Computed values

MgTiGe2O7 (#5); DFT-HSE06; average nearest-neighbor distance at the 4-coordinate Mg site 2.021 Å
Cu<sub>4</sub>Si<sub>2</sub>TeSe<sub>5</sub> (Cm); PET-MAD-S 1.6 (machine-learned potential); bulk elastic modulus 66 GPa
bcc strontium, under biaxial strain of -1.5% in the (111) plane; WC; near-Fermi-level density of states (DOS, window half-width ≈ 0.2 eV) 1.284 states/eV per atom; Fermi velocity averaged over the Fermi surface 2.623 10⁵ m/s
Li<sub>3</sub>Cu<sub>7</sub> (C2/m); DFT-r2SCAN; near-Fermi-level density of states (DOS, window half-width ≈ 0.2 eV) 0.302 states/eV per atom
hafnium germanate (Cmmm); BEEF-vdW; mean atomic volume 11 Å³/atom; vs experimental value: HfGeO4 (I41/a): volume 10.34 Å³/atom (diffraction)
Fe<sub>3</sub>Ir<sub>8</sub> (C2/m), shear strain of +1.12% between the [001] and [010] directions; DFT-PBEsol; theoretical band gap 0.0 eV
VMn<sub>3</sub>Te<sub>8</sub> (R-3m); PBEsol+DMFT; largest long-lived d-shell local moment in the paramagnetic state 3.123 μB; highest instantaneous on-site magnetic moment of the d electrons 3.350 μB
MgCd<sub>3</sub>TeSe<sub>3</sub> (R3m); DFT-PBEsol (remark: doubtful); average high-frequency dielectric constant 7.294; orientationally averaged refractive index in the long-wavelength limit 2.701
In<sub>5</sub>GaAs<sub>2</sub>Sb<sub>4</sub> (Pm), +1% strain along the [010] axis, no transverse cell relaxation; DFT-PBEsol; strain energy E<sub>s</sub> 0.791 meV per atom; uniaxial stress (tension positive) 0.992 GPa
ZnCd<sub>3</sub>SeTe<sub>3</sub> (Amm2); LAK; theoretical band gap 1.3 eV
Mo<sub>4</sub>Al (I4/m); DFT (LDA); near-Fermi-level density of states (DOS, window half-width ≈ 0.2 eV) 0.575 states/eV per atom
Fe<sub>3</sub>GaZn<sub>2</sub> (P4/mmm); DFT (LDA) (remark: doubtful: it relaxed to a cell whose proportions differ from the given one's by over 8%); mean atomic volume 11 Å³/atom
Ta<sub>3</sub>Co<sub>2</sub>Cu<sub>3</sub> (P-62m); EAM (force field); bulk elastic modulus 163 GPa
Sb3Te4 (R-3m); r2SCAN+D3(BJ); unit-cell parameter a 4.441 Å; c 39.27 Å; theoretical density 6.502 g/cm3; average nearest-neighbor distance ⟨d<sub>NN</sub>⟩ 3.048 Å; min. Te–1NN distance 3.008 Å; longest center-to-vertex distance in the Te coordination polyhedron 3.209 Å
W6PtAl (P4/mmm), on the lattice of W6PtNi; DFT-r2SCAN; near-Fermi-level density of states (DOS, window half-width ≈ 0.2 eV) 0.525 states/eV per atom
MnFe<sub>2</sub>Pb<sub>3</sub> (Cmmm); PBEsol+DMFT; largest long-lived d-shell local moment in the paramagnetic state 3.412 μB; highest instantaneous on-site magnetic moment of the d electrons 3.559 μB
SnZnSe<sub>2</sub> (P4/mmm); DFT (LDA); near-Fermi-level density of states (DOS, window half-width ≈ 0.2 eV) 0.231 states/eV per atom; Fermi velocity averaged over the Fermi surface 8.182 10⁵ m/s
K2Li2TiSe4 (C222); DFT-PBEsol; hole effective mass (harmonic mean over directions) 0.801 mₑ; median optical transition energy 4.925 eV
rhenium(VI) oxide (P6/mmm); MACE-MPA-0 (machine-learned potential); lowest zone-center optical phonon frequency (negative if imaginary) 230.2 1/cm
C12H12Cl4N2Ni (P-1); DFT-PBEsol; m<sub>e</sub>* 1.02 mₑ
VTiTaSi<sub>3</sub> (Imm2); DFT-PBEsol; near-Fermi-level density of states (DOS, window half-width ≈ 0.2 eV) 0.712 states/eV per atom
Mn2Fe2Pd3 (Imm2), +6.75% shear strain between [100] and [010]; DFT-r2SCAN (remark: doubtful: it relaxed to a cell whose proportions differ from the given one's by over 8%); magnetic moment per atom 2.1 μ_B/atom
LaAg<sub>2</sub>AlPb (I4mm), I4mm ordering, 100% unlike pairs; N12; theoretical band gap 0.0 eV
Ti<sub>5</sub>Mo<sub>4</sub>Ir (P4/mmm); MACE-MPA-0 (machine-learned potential); mean atomic volume 16 Å³/atom
W<sub>3</sub>Mo<sub>2</sub>N<sub>5</sub> (Cm); DFT-r2SCAN; near-Fermi-level density of states (DOS, window half-width ≈ 0.2 eV) 0.514 states/eV per atom
Fe<sub>2</sub>Pd<sub>3</sub>Ni<sub>3</sub> (Pmmm), under biaxial strain of -2% in the (001) plane; r2SCAN+rVV10; magnetic moment per atom 1.2 μ_B/atom
Ga<sub>2</sub>AlN<sub>2</sub>P (Imm2); DFT (LDA); aggregate shear-wave velocity V<sub>S</sub> 4.194 km s⁻¹; Debye temperature from elastic wave velocities 582.4 K
Mg<sub>4</sub>IrCu<sub>3</sub> (P4/mmm); DFT-HSE06; formation energy -0.2 eV/atom
Sr<sub>2</sub>Cu<sub>2</sub>Al (R-3m), (0001)-plane biaxial strain: +2.4%, cell clamped out of plane; HSEsol; near-Fermi-level density of states (DOS, window half-width ≈ 0.2 eV) 0.517 states/eV per atom
Cd<sub>2</sub>InSbO<sub>6</sub> (R3); SevenNet-0+D3(BJ) (machine-learned potential); lowest zone-center optical phonon frequency (negative if imaginary) 88.59 1/cm
Cr<sub>2</sub>Pd<sub>3</sub>Pt<sub>5</sub> (Pm), FM state; AM05; magnetic moment per atom 0.5 μ_B/atom
La<sub>2</sub>TaNbO<sub>8</sub> (C2), under biaxial strain of -0.8% in the (100) plane; DFT-r2SCAN; strain energy E<sub>s</sub> 1.215 meV per atom; direction-averaged in-plane stress σ<sub>ip</sub> (positive for tension) -1.525 GPa